First-principles data

## Sr2Fe2OS2Cl2 (space group I4/mmm)
HSE06 results
remark: without LO-TO splitting
highest-frequency Γ mode without LO–TO splitting: 348 cm⁻¹

## WMoRh2 (space group Cmmm)
PET-OMAD-S (machine-learned potential) results
remark: without LO-TO splitting
highest-frequency Γ mode without LO–TO splitting: 230 cm⁻¹

## Ca6TiO8 (space group Fm-3m)
r2SCAN results
formation energy per atom: -3.28 eV atom⁻¹

## ZrO2 (space group Pnma)
PBEsol results
calculated direct band gap: 4.144 eV
observed: ZrO2 (monoclinic, P21/c): smallest direct gap = 5.3 eV (electron energy loss spectroscopy)

## MnP-type NiGe, -1.5% strain applied along the [010] axis
LDA results
mean density of states in a window of roughly ±0.2 eV centred on EF: 0.329 states/eV per atom

## PdPtGe (space group F-43m)
PBEsol results
volume per atom: 16.2 Å^3/atom

## CaGeTe2 (space group Pm)
MACE-MPA-0 (machine-learned potential) results
G_VRH: 17.51 GPa
Young's modulus E in the Hill approximation: 44.54 GPa
νH: 0.272
speed of sound (longitudinal, polycrystalline): 3.392 km/s
aggregate shear-wave velocity VS: 1.900 km/s
ΘD (elastic): 199.4 K

## HfSSe (space group P3m1)
PET-OMat-S+D3(BJ) (machine-learned potential) results
volume per atom: 22.9 Å^3/atom

## Ta3Ru (space group Fm-3m), keeping the Ta3Nb lattice
r2SCAN results
electron-phonon coupling constant λ: 0.323
electron MFP at 300 K: 8.848 nm

## double perovskite Sr2AlTaO6 (space group Fm-3m), +2.4% uniaxial strain along [001]
PET-OMat-S (machine-learned potential) results
strain energy: 4.380 meV per atom
tension-positive uniaxial stress: 4.635 GPa

## BaPdCuGa (space group R3m)
TM results
mean density of states in a window of roughly ±0.2 eV centred on EF: 0.643 states/eV per atom
Fermi velocity averaged over the Fermi surface: 4.858 10⁵ m/s

## Cs2Al2As2S (space group C2/m)
PBEsol results
volume per atom: 28.7 Å^3/atom

## In2Ga3P3Se3 (space group Pmm2)
MS0 results
formation energy per atom: -0.46 eV atom⁻¹

## KSrCO3F (space group P-6m2), under biaxial strain of -2% in the (0001) plane
SevenNet-0 (machine-learned potential) results
strain energy: 4.539 meV per atom
avg. in-plane stress (+ = tension): -2.294 GPa

## Cd5Hg3S8 (space group P3m1), under biaxial strain of -2% in the (0001) plane
PBEsol results
remark: without LO-TO splitting
highest-frequency Γ mode without LO–TO splitting: 302 cm⁻¹

## SrPdF6 (space group Fm-3m)
PBEsol results
formation energy per atom: -2.32 eV atom⁻¹

## Ni2Cl5F3 (space group Cm)
HSE06 results
remark: not the ground state; doubtful
lowest zone-center optical phonon frequency (negative if imaginary): -83.74 cm⁻¹

## Zn2HgSe3 (space group I2_12_12_1)
PBEsol results
formation energy per atom: -0.38 eV atom⁻¹

## Mg2GeO4 (space group P-3m1)
LDA results
average electron effective mass: 0.37 m_e

## Ti2NbSi2 (space group P4/mbm), -3% uniaxial strain along [110]
r²SCAN+SOC results
mean density of states in a window of roughly ±0.2 eV centred on EF: 0.447 states/eV per atom
strain energy: 12.63 meV per atom
tension-positive uniaxial stress: -8.879 GPa

## TiZrPtSe6 (space group P312)
r²SCAN+rVV10 results
average electron effective mass: 1.07 m_e

## Ge2SSe3 (space group C2/m)
PET-OMat-S (machine-learned potential) results
remark: doubtful: it includes the strain energy of another functional's geometry
formation energy per atom: -0.12 eV atom⁻¹

## Zr3SeS5 (space group R3), under biaxial strain of -0.5% in the (0001) plane
rVV10 results
calculated direct band gap: 1.248 eV

## Nb2Se3Te (space group P-6m2)
MS2 results
calculated VBM–CBM gap: 0.00 eV

## CsRbTeF6 (space group P3), +1% biaxial strain in the (0001) plane, other dimensions held
DD-RSH-CAM results
calculated VBM–CBM gap: 9.10 eV

## B3AlPSb3 (space group R3m)
rSCAN results
remark: doubtful: it includes the strain energy of another functional's geometry
formation energy per atom: 0.32 eV atom⁻¹

## V2CN (space group Amm2)
SOGGA results
formation energy per atom: -0.61 eV atom⁻¹

## Mg6ZnO7 (space group R-3m), at 8 gigapascals
r2SCAN results
volume change: -4.134 %

## Sc3AlSi2 (space group Immm), sheared by +1.12% between the [100] and [010] axes
HSE06 results
remark: without LO-TO splitting
highest-frequency Γ mode without LO–TO splitting: 380 cm⁻¹

## ZrGeO4 (space group Cmmm)
vdW-DF-cx results
average electron effective mass: 0.34 m_e

## Ta3Ga2 (space group P4/mbm)
LDA results
formation energy per atom: -0.31 eV atom⁻¹

## TaFeNiAl (space group F-43m), on the lattice of TaFeIrAl
HSE06 results
remark: without LO-TO splitting
highest-frequency Γ mode without LO–TO splitting: 276 cm⁻¹